Computed values

At the PBE level, ZrTiSi4 (Amm2) shows a lattice constant a of 3.628 Å, a lattice constant b of 3.622 Å, a lattice constant c of 14.24 Å, a density of 4.463 g/cm³, a mean distance to the nearest neighbour of 2.544 Å and a shortest distance between two atoms of 2.409 Å.
According to LAK, a neutral interstitial H atom (H_i) in RuAl2 (I4/mmm) (supercell size: 27 atoms) has a calculated gap between filled and empty levels of 0.000 eV.
According to PBEsol, substitutional Sb on the As site (SbAs) in zinc-blende aluminium arsenide (F-43m) (substituted fraction x = 1/16) (remark: doubtful: it includes the strain energy of another functional's geometry) has a substitution energy of 0.8 eV.
At the PBEsol+D3(BJ) level, the (110) surface of Au (Fm-3m) (8.7 Å film) shows a density of states within about 0.2 eV of the Fermi level of 0.322 states/eV per atom.
According to PBEsol, TaW6 (001) (C2/m) (7.0 Å thick) has a mean distance to the nearest neighbour of 2.618 Å, a distance between the film's outermost nuclei of 5.606 Å and a shortest distance between two atoms of 2.587 Å.
Experimentally, Mo0.5W0.5Se2 (monolayer, P63/mmc) has an optical gap of 1.63 eV (monolayer, 12 K, photoluminescence). According to rev-vdW-DF2, substitutional Cr on the W site (CrW) in WMoSe4 (P-6m2) (substituted fraction x = 1/4) (remark: doubtful) has a calculated widest gap near the Fermi level of 0.753 eV and a calculated gap between filled and empty levels of 0.753 eV.
According to r2SCAN+rVV10, a neutral O-site vacancy (VO) (site 4 of 8) in Ba4FeNiO8 (Pc) (supercell size: 28 atoms) has a density of states within about 0.4 eV of the Fermi level of 0.184 states/eV per atom, a spin polarisation near the Fermi level of -12.31 %, a net spin moment of the cell of 13.64 μB and a largest spin moment on one atom of 2.776 μB.
At the r2SCAN level, copper(II) telluride (110) (Fm-3m) (5.7 Å thick) shows a density of states within about 0.2 eV of the Fermi level of 0.730 states/eV per atom.
At the r2SCAN level, MgCdCaO3 (C2/m) shows a volume of 14 Å³/atom.
At the PBEsol level, the (001) surface of MoAl12 (Im-3) (3.8 Å film) shows a mean distance to the nearest neighbour of 2.668 Å, a distance between the film's outermost nuclei of 2.733 Å and a shortest distance between two atoms of 2.649 Å.
Experiment gives Ga0.6In0.4P (alloy, F-43m) a band gap of 1.85 eV (approximate; 30-35 nm film made by In ion implantation of GaP(111) and annealing). At the HSE06@PBE level, substitutional As on the P site (AsP) (next to 4 Ga) in In2Ga3P5 (Cm) (substituted fraction x = 1/15) shows a calculated widest gap near the Fermi level of 1.597 eV and a calculated gap between filled and empty levels of 1.597 eV.
According to LDA, a sheet of 3R-MoSSe (R3m) (2 layers) (remark: doubtful) has an electron affinity of 4.0 eV.